Computed values

Task: estimate the GGA-PBE result for a (100)-oriented surface of TaVN2 [Imm2] (7.2 Å thin film).
Answer: DOS near E_F (about ±0.2 eV) 0.701 states/eV per atom

Q: What does GGA-PBE give for a (100)-oriented surface of ScAg2 [I4/mmm] (7.1 Å thin film)?
A: The DOS near E_F (about ±0.2 eV) is 0.830 states/eV per atom.

Task: estimate the PW91 result for Ti2HfCN2 [I4/mmm] (remark: doubtful: it includes the strain energy of another functional's geometry).
Answer: formation energy per atom -1.46 eV atom⁻¹

Q: What does GGA-PBEsol give for the (11-20) surface of In2NP [R3m] (3.8 Å film)?
A: The avg. NN distance r_NN is 2.174 Å, the slab thickness d between the centres of the outermost atoms is 2.908 Å and the shortest interatomic distance d_min is 2.065 Å.

Task: estimate the GGA-PBEsol result for a neutral Ge vacancy (site 2 of 2) in Ge3Si3N8 [C2] (28-atom cell).
Answer: calculated width of the largest electronic gap close to E_F 2.309 eV and calculated gap between the highest occupied and lowest unoccupied levels 0.000 eV

Q: What does GGA-PBEsol give for P substituting for S in RbLaS2 [R-3m] (1 in 14)?
A: The net magnetic moment of the simulation cell (spin only) is 1 μB and the maximum site-projected spin moment is 0.480 μB.

Q: What does GGA-PBE give for Nb substituting for W (site 1 of 2) in W3MoSi8 [P2/m] (1 in 6) (remark: doubtful: it includes the strain energy of another functional's geometry)?
A: The ΔE_sub is -0.48 eV.

Task: estimate the PET-OMat-S (machine-learned potential) result for Pt substituting for Ni in NiCoSi4 [R-3m] (1 in 4).
Answer: ΔE_sub -0.04 eV

Q: What does GGA-PBEsol give for a (100)-oriented surface of Ga2BAsSb2 [Imm2] (5.9 Å thin film)?
A: The surface energy per unit area is 0.58 J/m2.

Q: What does GGA-PBE give for a (110)-oriented surface of B2 ScRu (6.7 Å thin film)?
A: The electron work function is 4.21 eV.

Q: What does r²SCAN give for a (100)-oriented surface of AuTlSe2 [I-4m2] (9.2 Å thin film)?
A: The DOS near E_F (about ±0.2 eV) is 0.368 states/eV per atom.

Task: estimate the GGA-PBE result for Cs2PtCl6 (cesium hexachloroplatinate(IV)) [Fm-3m].
Answer: low-frequency dielectric constant 5.9

Task: estimate the GGA-PBEsol result for a neutral Nb(Ti) center in Ti2TaNbSi8 [Cm] (vs. pure elements, 24 atoms/cell).
Answer: formation energy 0.63 eV

Q: What does DFT-LDA give for CuSn5O6 [P4mm] (remark: doubtful)?
A: The DOS near E_F (about ±0.4 eV) is 0.140 states/eV per atom.

Q: What does revPBE give for a sheet of Mo2Te3Se (remark: doubtful: it includes the strain energy of another functional's geometry)?
A: The mixing energy relative to isostructural MoTe2 and MoSe2 sheets is -21.37 meV/atom.

Q: What does GGA-PBE give for LiPd2Sn [Fm-3m]?
A: The cell length a is 6.351 Å.
When it is measured, a = 6.264 Å (Heusler L21, 300 K, powder XRD).

Q: What does PBE0@PBE give for Ca substituting for Mg (site 2 of 2) in Mg3B2O6 [Pnnm] (1 in 12)?
A: The calculated width of the largest electronic gap close to E_F is 7.816 eV and the calculated gap between the highest occupied and lowest unoccupied levels is 7.816 eV.

Q: What does GGA-PBEsol give for a (100)-oriented surface of GaAl4Sb5 [Imm2] (8.7 Å thin film)?
A: The ionization potential is 4.81 eV.

Q: What does GGA-PBE give for a (100)-oriented surface of BiSbSe3 [Pnma] (5.8 Å thin film)?
A: The avg. NN distance r_NN is 2.706 Å, the slab thickness d between the centres of the outermost atoms is 5.430 Å and the shortest interatomic distance d_min is 2.579 Å.

Task: estimate the revPBE result for a (11-20)-oriented surface of NaYS2 (sodium yttrium sulfide) [R-3m] (8.0 Å thin film).
Answer: electron affinity 2.41 eV

Task: estimate the GGA-PBE result for a (11-20)-oriented surface of PdAu [R-3m] (7.2 Å thin film).
Answer: surface energy per unit area 1.24 J/m2

Task: estimate the r²SCAN result for a C(N) center (site 6 of 6) in GaAlN2 [P3m1] (1 out of 24).
Answer: ΔE_sub 3.95 eV

Task: estimate the r²SCAN result for a (0001)-oriented surface of hexagonal trisodium bismuthide [P63/mmc] (14.0 Å thin film).
Answer: surface energy per unit area 0.37 J/m2

Task: estimate the vdW-DF-cx result for a (110)-oriented surface of BeNi [Pm-3m] (11.0 Å thin film).
Answer: electron work function 5.23 eV